Computed values

Li7Nb9O18 (space group Cm) by r2SCAN => calculated band gap including spin-orbit coupling 0.54 eV
NaHf$_2$V$_2$Ge$_2$O (space group #129), (001) facet by r2SCAN => electron work function 1.63 eV
Cu$_3$Ti$_4$Te$_8$ (space group #164), (0001) facet by r2SCAN => surface energy γ 0.24 J m⁻²
Fe3PdN (space group Pm-3m) by r2SCAN => enthalpy of formation -0.15 eV per atom
K$_2$Zn$_2$PdO$_4$ (space group #55) by r2SCAN => enthalpy of formation -1.26 eV per atom
InSnS$_2$Cl (space group #62) by r2SCAN+rVV10 => enthalpy of formation -0.83 eV per atom
CsNaSiAs$_2$ (space group #70) by HSE06 => calculated energy band gap 1.94 eV
W2TeS3 (space group P3m1) by r2SCAN => enthalpy of formation -0.64 eV per atom
YAu$_3$Zn$_2$ (space group #194) by r2SCAN => net magnetization 0.00 μ_B/atom
SrSn$_2$As$_2$ (space group #166) by r2SCAN+rVV10 => enthalpy of formation -0.66 eV per atom
GaGeSe (space group R-3m) by HSE06 => calculated direct band gap 1.10 eV
monticellite (CaMgSiO$_4$) (space group #62) by r2SCAN => volume 12.1 Å³/atom; vs lab value: volume 12.24 Å³/atom (diffraction)